defect chalcopyrite CdGa2Se4: calculated and measured properties

Thermal expansion at 300 K. Calculations give 8.836 10⁻⁶/K with PBEsol and 9.127 10⁻⁶/K with PET-OMAD-S (machine-learned potential). Measurements give 4.9 10⁻⁶/K (along c, 300 to 873 K) and 14 10⁻⁶/K (along a, 300 to 873 K).

Electron mass. Calculations give 0.121 m_e with LDA, 0.165 m_e with rSCAN, 0.18 m_e with r2SCAN+rVV10, 0.18 m_e with r2SCAN+D4, 0.13 m_e with PBEsol, 0.166 m_e with r2SCAN, 0.129 m_e with PBEsol+D3, 0.142 m_e with PBE+D3, 0.138 m_e with PBE, 0.146 m_e with revTPSS, 0.136 m_e with PBE+D3(BJ), 0.222 m_e with mBJ, 0.142 m_e with PBE+U and 0.166 m_e with GLLB-SC. In the lab it is 0.14 m_e (single crystal, 13 K, analysis of measured exciton spectra).